{"formula": "marcasite-type RuP2", "sg": "Pnnm", "case": "(010) surface, 11.7 Å film", "xc": "PBEsol", "computed band gap [eV]": 0.41, "experiment": "bulk RuP2 (Pnnm): optical gap 1.0 eV (298 K, approximate, sintered sample, diffuse reflectance)"}
{"formula": "ScVB2", "sg": "P21/m", "xc": "r²SCAN+rVV10", "computed band gap [eV]": 0.00}
{"formula": "Ba1 Sr1 Te6 Ti2", "sg": "P6̄m2, #187", "xc": "LDA", "computed band gap [eV]": 0.00}
{"formula": "o-hafnium oxide", "sg": "Pca2₁, #29", "xc": "HSE06", "computed band gap [eV]": 5.91, "experiment": "HfO2 (phase not stated): band gap 5.8 eV"}
{"formula": "(1 1 0) calcium oxide surface", "case": "13.3 Å film", "xc": "LDA", "computed band gap [eV]": 2.37, "experiment": "bulk CaO (Fm-3m): band gap 6.9 eV (direct, from optical data)"}
{"formula": "black arsenic", "case": "2D sheet, 2 layers", "xc": "r²SCAN+rVV10", "computed band gap [eV]": 0.59, "experiment": "bulk As (Cmce): band gap 0.29 eV (quoted from a scanning tunnelling study)"}
{"formula": "S1 Se1 Zr1", "case": "2D sheet", "xc": "r2SCAN", "computed band gap [eV]": 0.94}
{"formula": "vanadium aluminum carbide MAX phase", "sg": "P6₃/mmc, #194", "xc": "r2SCAN", "computed band gap [eV]": 0.00, "experiment": "band gap 0 eV (MAX phase, a metal, no gap)"}
{"formula": "(101̄0) wurtzite zinc selenide surface", "sg": "P6₃mc, #186", "case": "13.8 Å film", "xc": "HSE06@PBE", "computed band gap [eV]": 2.66, "experiment": "ZnSe (P63mc): band gap 2.87 eV (at 15 K, by transmission spectroscopy, on a single crystal)"}
{"formula": "(1 0 0) As2 Ba2 Cd1 surface", "sg": "Cmc2₁, #36", "case": "9.1 Å film", "xc": "HSE06@PBE", "computed band gap [eV]": 1.07}
{"formula": "(1 0 1) ordered Ba₀.₅Sr₀.₅Cl₂ surface", "sg": "P4/mmm, #123", "case": "8.2 Å film", "xc": "PBEsol", "computed band gap [eV]": 5.19}
{"formula": "ordered AlAs₀.₈₇₅P₀.₁₂₅", "sg": "P3m1, #156", "xc": "HSE06@PBE", "computed band gap [eV]": 2.38}